{"formula": "ScRu2Ge", "sg": "Fm-3m, no. 225", "xc": "DFT-r2SCAN", "enthalpy of formation [eV atom⁻¹]": -0.6}
{"formula": "Al3O5", "sg": "P-1, no. 2", "xc": "DFT-r2SCAN", "density ρ [g/cc]": 3.47, "energy above the lowest-energy combination of other phases [meV/atom]": 67, "atomization energy per atom [eV atom⁻¹]": 6.16}
{"formula": "PuNi3-type PrNi3", "xc": "DFT-r2SCAN", "V/N [A^3/atom]": 15}
{"formula": "Y4CoSi2", "sg": "Pm, no. 6", "xc": "DFT-r2SCAN", "V/N [A^3/atom]": 23}
{"formula": "MnInO2(BO3)", "sg": "P-1", "xc": "r2SCAN+U", "V/N [A^3/atom]": 10}
{"formula": "BaV3NS4", "sg": "P2_1, no. 4", "xc": "DFT-r2SCAN", "largest atom-resolved magnetic moment [μ_B]": 1.45, "μ_0M [T]": 0.00, "energy change from FM to the most stable non-FM ordering [meV per magnetic atom]": -29}
{"formula": "FeRuPd2Al4", "sg": "P4/mmm", "xc": "DFT-r2SCAN", "K_0 [GPa]": 172}
{"formula": "BaMnF4", "sg": "Cmc2_1, no. 36", "xc": "r2SCAN+U", "V/N [A^3/atom]": 16, "lab value": "volume = 15.93 Å³/atom (255 K, diffraction)"}
{"formula": "Bi2Po2S", "sg": "R-3m", "xc": "r2SCAN+D4", "K_0 [GPa]": 30}
{"formula": "Sn3S5", "sg": "Pm", "xc": "r2SCAN+rVV10", "V/N [A^3/atom]": 24}
{"formula": "Zr3TaOs3Si2", "sg": "P-62m, no. 189", "case": "(21-31)-oriented surface", "xc": "DFT-r2SCAN", "surface formation energy [J/m²]": 2.5}
{"formula": "MgZrCu4", "sg": "F-43m, no. 216", "case": "(100)-oriented surface", "xc": "DFT-r2SCAN", "surface formation energy [J/m²]": 1.8}
{"formula": "TaNb2C3", "sg": "P6_3/mmc, no. 194", "xc": "DFT-r2SCAN", "density ρ [g/cc]": 9.95, "energy above the lowest-energy combination of other phases [meV/atom]": 11, "atomization energy per atom [eV atom⁻¹]": 7.94, "N(E_F) [per eV per atom]": 0.25}
{"formula": "MnIr2O5", "sg": "P4_2/mnm, no. 136", "xc": "r2SCAN+U", "density ρ [g/cc]": 9.49, "energy above the lowest-energy combination of other phases [meV/atom]": 209, "N(E_F) [per eV per atom]": 0.25}
{"formula": "MgMoCo", "sg": "P4mm, no. 99", "xc": "DFT-r2SCAN", "V/N [A^3/atom]": 16}
{"formula": "MoCo3Ni3", "sg": "P6_3/m, no. 176", "xc": "DFT-r2SCAN", "V/N [A^3/atom]": 11}
{"formula": "SrPrTc2O5N", "sg": "I222", "xc": "DFT-r2SCAN", "remark": "4f moments left out", "magnetic moment per atom [μB per atom]": 0.0}
{"formula": "beta-LiGaO2", "xc": "G0W0 with spin-orbit coupling", "computed energy gap [eV]": 6.2, "lab value": "band gap = 5.6 eV (powder, optical band gap)"}
{"formula": "LaGaO2", "sg": "P21", "xc": "DFT-r2SCAN", "V/N [A^3/atom]": 17}
{"formula": "Ge3O5", "sg": "P2_1/c, no. 14", "xc": "r2SCAN+rVV10", "magnetic moment per atom [μB per atom]": 0.0}
{"formula": "Mo6Co5Si7", "sg": "C2/m, no. 12", "case": "(100)-oriented surface, spin-unpolarized", "xc": "DFT-r2SCAN", "electron work function [eV]": 4.4}
{"formula": "NiCoTe3", "sg": "P-31m", "xc": "r2SCAN+rVV10", "remark": "the magnetic order is undecided", "magnetic moment per atom [μB per atom]": 0.0}
{"formula": "TiTcO4", "sg": "P1, no. 1", "xc": "r2SCAN+U", "computed smallest direct gap [eV]": 1.32}
{"formula": "MoIrAl3", "sg": "Pm-3m, no. 221", "xc": "DFT-r2SCAN", "largest atom-resolved magnetic moment [μ_B]": 1.26, "μ_0M [T]": 0.25, "spin polarization ratio at the Fermi energy (absolute value) [%]": 60, "energy change from FM to the most stable non-FM ordering [meV per magnetic atom]": 4}
{"formula": "La3Rh4Zn4", "sg": "Immm, no. 71", "xc": "DFT-r2SCAN", "K_0 [GPa]": 100}
{"formula": "KNiO2", "sg": "I-42d, no. 122", "xc": "DFT-r2SCAN", "shear modulus [GPa]": 26, "Young's modulus (Y) [GPa]": 69}
{"formula": "calcite-type GaBO3", "sg": "R-3c, no. 167", "xc": "DFT-r2SCAN", "magnetic moment per atom [μB per atom]": 0.0}
{"formula": "CuFeS2", "sg": "I-42d, no. 122", "xc": "DFT-r2SCAN", "density ρ [g/cc]": 4.23, "atomization energy per atom [eV atom⁻¹]": 4.16, "lab value": "density = 4.088 g/cm³ (chalcopyrite)"}
{"formula": "Li2BeO2", "sg": "Ibam, no. 72", "case": "(121)-oriented surface", "xc": "DFT-r2SCAN", "surface formation energy [J/m²]": 0.7}
{"formula": "BaIn2O4", "sg": "P2_1/m, no. 11", "xc": "DFT-r2SCAN", "density ρ [g/cc]": 6.22, "atomization energy per atom [eV atom⁻¹]": 4.77}
{"formula": "BaCo2NbN3", "sg": "Cc", "xc": "DFT-r2SCAN", "V/N [A^3/atom]": 15}
{"formula": "Ru2VO7", "sg": "P21/c", "xc": "r2SCAN+rVV10", "largest atom-resolved magnetic moment [μ_B]": 1.00, "μ_0M [T]": 0.00, "spin polarization ratio at the Fermi energy (absolute value) [%]": 0.00, "energy change from FM to the most stable non-FM ordering [meV per magnetic atom]": -66}